Calculated properties

With PBE, we obtain for fluorine incorporated on the oxygen sublattice (FO) (6-fold site) in TiHfSr₂O₆ (I4/m) (1 out of 18) an a of 5.680 angstrom, a c lattice constant of 8.181 angstrom, a ⟨dNN⟩ (dopant site, 2-fold coordination) of 2.198 angstrom and a relative variation of the volume per atom of 1.101 %.

Calculations on lautite (CuAsS) with LDA yield a density of states within about 0.4 eV of the Fermi energy of 0.101 states/eV per atom.

With PBEsol, we obtain for Mo₂WZrSe₂Te₆ (Pm) (remark: doubtful: it includes the strain energy of another functional's geometry) an energy of mixing ΔE_mix (reference states: WMoSeTe₃ and ZrMoSeTe₃, both in space group Pm) of 25.08 meV atom⁻¹.

With LDA, we obtain for a sheet of In2SeS (C2/m) (2 layers) an ionization potential (IP) of 5.82 eV.

With HSE06, we obtain for a 2D slab of Bi₂Sb₂Te₅Se (remark: doubtful) a conduction band minimum below the vacuum level of 4.58 eV.

Calculations on Al₈TaNb₂Ti (Cm) with PBE yield a calculated E_gap of 0.00 eV.

With PET-MAD-S 1.6 (machine-learned potential), we obtain for Zn₂Cd₃Se₄Te (Cm) an incompressibility of 49 GPa.

Calculations on a neutral silicon vacancy defect (VSi) (next to 1 Co, 3 Ni and 5 Ti) in NiCoTi₂Si₂ (Pmn2₁) (vs. pure elements, 24 atoms/cell) with PET-OMat-S (machine-learned potential) yield a ΔEf of 3.34 eV.

With WC, we obtain for the (0001) facet of dialuminum trisulfide (Al₂S₃) (R3̄c) (film 5.4 angstroms in thickness) a conduction band minimum below the vacuum level of 4.20 eV.

With PBEsol, we obtain for the (0001) Ga₄In₂Au₃ surface (P3̄m1) (film 10.8 angstroms in thickness) a calculated E_gap of 0.00 eV.

Experiment gives bulk PbS (rocksalt, Fm-3m) a smallest direct gap of 0.41 eV (300 K). With HSE06, we obtain for the (001) facet of galena (lead monosulfide) (film 11.7 angstroms in thickness) a calculated minimum direct energy gap of 1.647 eV.

With SevenNet-0 (machine-learned potential), we obtain for Y₄O₄BrCl₃ (I4mm) an incompressibility of 28 GPa.

With PBEsol, we obtain for a neutral strontium vacancy defect (VSr) in Sr₂Na₂CS (P6̄) (36 atoms/cell) a mean outward relaxation of the nearest neighbours around the defect of -0.020 angstrom and a largest host-atom relaxation distance of 0.802 angstrom.

With HSE06@PBE, we obtain for the (101̄0) wurtzite SiGe surface (P6₃mc) (slab thickness 13.5 Å, H-passivated) an ionization potential (IP) of 4.67 eV.

Measurements on Sb2Se3 (orthorhombic, Pbnm setting, Pnma) find an ionisation energy of 5.13 eV ((100) face, XPS valence band edge and secondary electron cut-off). With LDA, we obtain for a sheet of Sb2Se3 (Pnma) (1 layer) an ionization potential (IP) of 5.40 eV.

Calculations on a (111)-oriented slab of strontium dihydride (SrH₂) (ca. 10 Å thick) with r2SCAN yield a conduction band minimum below the vacuum level of 2.38 eV.

With PBEsol, we obtain for the (001) OI-hafnium(IV) oxide surface (film 15.1 angstroms in thickness) an ionization potential (IP) of 7.22 eV.

With r2SCAN, we obtain for GaIn₂AlAsP₃ (Cm) a calculated E_gap of 1.38 eV.

With PBE+D3(BJ), we obtain for a 2D slab of 3R-niobium(IV) sulfide (R3m) (5-layer slab) a workfunction of 6.09 eV.

With PBE+D3(BJ), we obtain for a 2D slab of Sn₃Se₅S (remark: doubtful) a conduction band minimum below the vacuum level of 4.91 eV.

Measurements on Al2O3 (amorphous) find an electron affinity of 3 eV. Calculations on the (100) theta-aluminum(III) oxide surface (C2/m) (film 11.5 angstroms in thickness) with HSE06 yield a conduction band minimum below the vacuum level of 2.03 eV.

With r²SCAN+rVV10, we obtain for tin incorporated on the bismuth sublattice (SnBi) (site 2 of 2) in Bi₂Pt₂ScY (P4̄m2) (1 out of 8) a calculated occupied-unoccupied gap of 0.000 eV.

Calculations on the (10-10) surface of Pt2Al3 (P-3m1) (10.9 Å film) with PBEsol yield a density of states within about 0.2 eV of the Fermi energy of 0.286 states/eV per atom.

Calculations on a neutral titanium vacancy defect (VTi) in GeTiO₄ (F4̄3m) (24 atoms/cell) with PBEsol yield a mean outward relaxation of the nearest neighbours around the defect of -0.096 angstrom and a largest host-atom relaxation distance of 0.096 angstrom.